Computed values

tI32-BaGe3, neutral C interstitial defect (C_i), simulation box of 32 atoms by SG4 → DOS within ~0.4 eV of E_F 0.381 states/eV per atom
MoSeTe in Imm2 by r2SCAN+rVV10 → effective mass of electrons 0.60 m₀
(110) tetragonal intermetallic SrCa4Mg surface in P4/mmm, film 8.5 angstroms in thickness by r2SCAN+SOC → DOS within ~0.2 eV of E_F 1.106 states/eV per atom
trigonal intermetallic MnCo3Ga2 in P-3m1, neutral antisite Ga on the Mn sublattice (Ga_Mn), supercell size: 36 atoms, reference: pure elements by PET-OMat-S (machine-learned potential) → formation enthalpy -0.10 eV
tetragonal intermetallic Fe5Co3 in I4/mmm by HISS → magnetic moment per atom 2.43 μB per atom
cubic niobium-tin, substitutional Ca on the Nb site (Ca_Nb), site fraction 1/24 by HSE06 hybrid DFT → DOS within ~0.4 eV of E_F 0.751 states/eV per atom
monoclinic strontium lanthanum tantalum oxide (Sr2LaTaO6) in C2/m by DFT (PBEsol) → effective mass of electrons 0.76 m₀
(001) rock-salt strontium sulfide surface, film 17.9 angstroms in thickness by HSE06 hybrid DFT → theoretical E_g^dir 3.495 eV [experimental value: bulk SrS (NaCl type, Fm-3m): smallest direct gap = 4.83 eV (single crystal, 2 K, direct gap at X point)]
HfScMn4Al8 in P4/mmm by HSE06 hybrid DFT → DOS within ~0.4 eV of E_F 0.355 states/eV per atom, spin polarisation of the electronic states near the Fermi level -16.96 %, largest local spin magnetic moment μ_spin 3.514 μB
(110) orthorhombic intermetallic LaY3In2 surface in Pmc21, film 9.3 angstroms in thickness by r2SCAN meta-GGA → WF 3.49 eV
InGeGaTe3 in P3m1 by r2SCAN-L → DOS within ~0.4 eV of E_F 0.385 states/eV per atom
Co2AlSiGe in Cm by PBEsol+DMFT → largest screened d-shell local moment in the paramagnetic phase 0.070 μB, largest equal-time local magnetic moment of any d shell 1.303 μB, quasiparticle mass enhancement 1.212
monoclinic HfTe5 (hafnium pentatelluride) in Cm by HSE06+D3 → theoretical bandgap 0.63 eV [experimental value: HfTe5 (Cmcm): band gap = 0.01 eV (single crystal, 4.2 K, magneto-infrared Landau level spectroscopy)]
(11-20) dhcp iron monohydride surface in P63/mmc, film 5.2 angstroms in thickness by HISS (remark: doubtful: it includes the strain energy of another functional's geometry) → surface formation energy 0.88 J/m^2
monoclinic BeP2 (beryllium diphosphide) in P21/c, (001) face, film 10.3 angstroms in thickness by rSCAN → E_vac − E_VBM 5.44 eV
InSnSb in P63mc, Mg substituting for In, 12.5% Mg by r2SCAN meta-GGA → unit-cell edge length a 4.292 Å, lattice parameter c 11.14 Å, average bond length at the dopant site (6 nearest neighbors) 3.081 Å, relative variation of the volume per atom -1.004 %